hexagonal-diamond Ge, +1% axial strain in the [1-100] direction by DFT-PBEsol -> V/N 23.1 Å^3/atom; vs experiment: unstrained Ge (Fd-3m): volume 22.63 Å³/atom (298 K, diffraction)
tetragonal Au3 Hg2 In3 Te8 [P-4], with the lattice vectors of Ag3Hg2In3Te8 by SevenNet-l3i5 (machine-learned potential) (remark: without LO-TO splitting) -> ω_max(Γ) 150 1/cm